First-principles data

When InSb2S4Cl (C2/m) is calculated with revPBE (remark: it relaxed far from the starting structure), the unit cell dimension a is 23.259 Å, the unit cell dimension b is 3.913 Å, the cell length c is 15.447 Å and the angle β between lattice vectors a and c is 129.50 °. Experiment gives it a = 19.877, b = 3.852, c = 11.484 Å (293 K, X-ray diffraction, on the paper's own axes).